{"compound": "WMoSe2Te2", "space_group": "Pm", "method": "rev-vdW-DF2", "volume per atom [Å³ per atom]": 23.4}
{"compound": "Co4HfZrSi4", "space_group": "Cmmm", "method": "GGA-PBEsol", "density of states within about 0.2 eV of the Fermi energy [states/eV per atom]": 0.511}
{"compound": "NiAs-type chromium monoantimonide", "method": "DFT-LDA", "volume per atom [Å³ per atom]": 19.0, "lab value": "volume 19.88 Å³/atom (diffraction)"}
{"compound": "InGaN2", "space_group": "Pmn21", "method": "GGA-PBE", "lattice parameter a [Å]": 3.387, "lattice constant b [Å]": 5.946, "c-axis lattice parameter [Å]": 5.480, "density [g/cm³]": 6.398, "average nearest-neighbour interatomic distance [Å]": 2.014, "d_min(Ga–first shell) [Å]": 1.949}
{"compound": "RuCo3", "space_group": "C2/m", "method": "GGA-PBE", "total magnetic moment per atom [μ_B/atom]": 1.04}
{"compound": "Ga3AlN4", "space_group": "P3m1", "system": "(0001)-plane biaxial strain: +1%", "method": "GGA-PBEsol", "effective mass of electrons [m_0]": 0.21}
{"compound": "NiAsS3", "system": "sheet", "method": "GGA-PBEsol", "E_vac − E_CBM [eV]": 4.90}
{"compound": "cubic lead hafnium oxide", "method": "RPBE", "effective mass of electrons [m_0]": 0.28}
{"compound": "niobium(IV) sulfide", "system": "atomically thin sheet", "method": "GGA-PBEsol", "N(EF) [states/eV per atom]": 0.868}
{"compound": "La2FeTiO6", "space_group": "P4/mmm", "method": "CHGNet 0.3.0 (machine-learned potential)", "lowest ω_opt(Γ) (< 0 if imaginary) [1/cm]": -226.8}
{"compound": "In2TlAlSb4", "space_group": "P-4m2", "method": "MACE-MPA-0 (machine-learned potential)", "elastic stiffness constant C44 [GPa]": 22.37, "νH": 0.324, "polycrystalline longitudinal sound velocity [km/s]": 3.365, "polycrystalline shear wave velocity [km/s]": 1.716, "ΘD (elastic) [K]": 175.2}
{"compound": "Sn3Bi2", "space_group": "Pn-3m", "system": "P = 1 GPa", "method": "PET-MAD-S 1.6 (machine-learned potential)", "volume per atom [Å³ per atom]": 37.3}
{"compound": "HfSn3S8", "space_group": "R-3m", "system": "-1% [1-100] uniaxial strain", "method": "GGA-PBE", "calculated smallest valence-to-conduction band gap at the same k-point [eV]": 0.739}
{"compound": "orthorhombic Ag3Sn", "system": "ε_biax = +2.4% in the (010) plane, all other strains zero", "method": "rSCAN", "density of states within about 0.2 eV of the Fermi energy [states/eV per atom]": 0.279}
{"compound": "Hg3Fe4O6F6", "space_group": "I-42m", "method": "PBE+U", "total magnetic moment per atom [μ_B/atom]": 0.00}
{"compound": "Li6GeWS8", "space_group": "P-42m", "method": "PET-MAD-S 1.6 (machine-learned potential)", "remark": "without LO-TO splitting", "maximum zone-center phonon frequency (no LO-TO splitting) [1/cm]": 478}
{"compound": "W2MoN3", "space_group": "P-6m2", "method": "SevenNet-l3i5 (machine-learned potential)", "formation energy [eV/atom]": -0.19}
{"compound": "GaScO3", "space_group": "R-3c", "method": "GGA-PBEsol", "bulk elastic modulus [GPa]": 156}
{"compound": "Pd2PtNi5", "space_group": "P4/mmm", "method": "LAK", "total magnetic moment per atom [μ_B/atom]": 0.69}
{"compound": "InGaAl8As10", "space_group": "Cm", "system": "(100)-plane biaxial strain: -1%", "method": "HSE06@PBE", "calculated smallest valence-to-conduction band gap at the same k-point [eV]": 1.954}
{"compound": "Hf3ZrCN3", "space_group": "Pmm2", "system": "-1% biaxial strain in the (001) plane", "method": "GGA-PBE", "volume per atom [Å³ per atom]": 11.8}
{"compound": "K5Sr2P3", "space_group": "Fmmm", "method": "PBE0", "calculated smallest valence-to-conduction band gap at the same k-point [eV]": 1.672}
{"compound": "Eu2OTe", "space_group": "R-3m", "method": "MACE-MPA-0 (machine-learned potential)", "lowest ω_opt(Γ) (< 0 if imaginary) [1/cm]": 73.17}
{"compound": "antiperovskite Ca3SnO", "method": "r²SCAN", "volume per atom [Å³ per atom]": 22.5, "lab value": "volume 22.59 Å³/atom (diffraction)"}
{"compound": "CsPbClI2", "space_group": "Pmmm", "system": "P = 4 GPa", "method": "GGA-PBE", "volume per atom [Å³ per atom]": 38.1}
{"compound": "Al4PAs2Sb", "space_group": "Amm2", "method": "GGA-PBEsol", "harmonic average of the effective mass of holes over crystal directions [m_0]": 0.244, "ΔE vs. Pmm2 order [meV atom⁻¹]": 16.10}
{"compound": "KLiTa2O6", "space_group": "R3", "system": "+1.2% biaxial strain in the (0001) plane", "method": "HSE06@PBE", "calculated band gap Eg [eV]": 4.45}
{"compound": "GaAlAs2", "space_group": "P3m1", "system": "ordered P3m1 structure with 33% unlike-atom pairs", "method": "GGA-PBEsol", "total energy minus that of the P3m1 configuration in which 17% of pairs are unlike [meV atom⁻¹]": 1.009}
{"compound": "PtNiSi2", "space_group": "Pmn21", "system": "(010)-plane biaxial strain: +1.5%", "method": "GGA-PBEsol", "density of states within about 0.2 eV of the Fermi energy [states/eV per atom]": 0.304, "strain energy [meV atom⁻¹]": 4.457, "average in-plane stress (tensile positive) [GPa]": 3.685}
{"compound": "Nb3Ir", "space_group": "Pm-3n", "method": "GGA-PBEsol", "density [g/cm³]": 11.74, "average nearest-neighbour interatomic distance [Å]": 2.629, "lattice parameter a [Å]": 5.108, "mean distance between the iridium site and the 12 closest atoms [Å]": 2.855, "lab value": "density 11.52 g/cm³, a = 5.131 Å (A15, 298 K)"}
{"compound": "InSc2N3", "space_group": "P-3m1", "method": "GGA-PBEsol", "formation energy [eV/atom]": -1.32}
{"compound": "Ni3Zn3Sn2", "space_group": "Pmm2", "method": "GGA-PBE", "formation energy [eV/atom]": -0.05}